compound & symmetry & case & theory & volume [Å³/atom] & lab value \\
\hline
HfMg$_2$O$_4$ & C2/m & - & r²SCAN+D3(BJ) & 12.6 & - \\
Bi$_2$Sc$_3$S & C2/m & - & BEEF-vdW & 24.5 & - \\
CuY$_2$La & P4mm & - & BEEF-vdW & 28.7 & - \\
V2MoCu & Fm-3m & - & HSE06 & 13.4 & - \\
rock salt MgSe & Fm$\bar{3}$m & - & vdW-DF3-opt1 & 20.3 & - \\
SnS$_2$ & Pna2$_1$ & - & r2SCAN & 28.5 & - \\
Pb$_2$AcKSe$_4$ & I4/mmm & - & HSE06 & 31.1 & - \\
SnNi & Pm$\bar{3}$m & - & HISS & 15.5 & SnNi (P63/mmc): volume = 18.18 Å³/atom (diffraction) \\
Mo$_3$TiC$_2$Sn$_2$ & P3m1 & - & TM & 14.6 & - \\
GaZn$_2$AuSr & Imm2 & - & OFR2 & 20.2 & - \\
Y$_2$Cs$_2$S$_3$Te & P3m1 & biaxially strained by -1.5% in the (0001) plane & PBEsol & 29.4 & - \\
Zr$_4$Sn$_3$HfN$_2$ & Fmmm & - & r²SCAN+SOC & 19.5 & - \\